{"compound": "GeTeTi", "space_group": "P4/nmm", "method": "r2SCAN meta-GGA", "G [GPa]": 32, "Young's modulus [GPa]": 75}
{"compound": "As₃₄Co₁₂Ge₂K₃", "space_group": "C2/m", "method": "r2SCAN meta-GGA", "G [GPa]": 96, "Young's modulus [GPa]": 226}
{"compound": "BInMnO₄", "space_group": "Pnma", "method": "r²SCAN+U", "G [GPa]": 53, "Young's modulus [GPa]": 141}
{"compound": "TiMoC2", "space_group": "R-3m", "method": "r2SCAN meta-GGA", "G [GPa]": 219, "Young's modulus [GPa]": 531}
{"compound": "CN₄Ti₅", "space_group": "R3̄m", "method": "r2SCAN meta-GGA", "G [GPa]": 205, "Young's modulus [GPa]": 497, "measured": "CN4Ti5 (alloy, Fm-3m): Young's modulus = 451 GPa (298 K, sound velocity)"}
{"compound": "B₈FMg₂Sc₆", "space_group": "P3m1", "method": "r2SCAN meta-GGA", "G [GPa]": 76, "Young's modulus [GPa]": 186}
{"compound": "Al₆P₄Se₈SiZn₃", "space_group": "I4̄", "method": "r2SCAN meta-GGA", "G [GPa]": 36, "Young's modulus [GPa]": 91}
{"compound": "AgC₁₂N₂₄Na₂₃", "space_group": "Cm", "method": "r2SCAN meta-GGA", "G [GPa]": 23}